First-principles data

crystal, space group, measured, theory, remark, result
TaNb2Co6Ga3, Immm, -, HSE03, doubtful: it includes the strain energy of another functional's geometry, mixing enthalpy with respect to Fm-3m TaCo2Ga and Fm-3m NbCo2Ga 0.608 meV atom⁻¹
chalcopyrite MgSiP2, I-42d, "band gap = 2.03 eV (chalcopyrite, 298 K, pseudodirect, E perpendicular to c, photoconductivity)", HSE06, -, calculated energy gap 2.01 eV
CuInTe2, R3m, CuInTe2 (I-42d): volume = 29.33 Å³/atom (diffraction), PBEsol, -, volume per atom 29.4 Å3/atom
ZrIn2Ga, I4/mmm, -, PBEsol, -, elastic modulus C13 46.70 GPa; elastic modulus C33 172.3 GPa; elastic modulus C44 65.95 GPa; Hill-averaged Poisson ratio 0.228; longitudinal wave speed cL in a polycrystal 4.730 km s⁻¹; polycrystalline shear wave velocity 2.807 km s⁻¹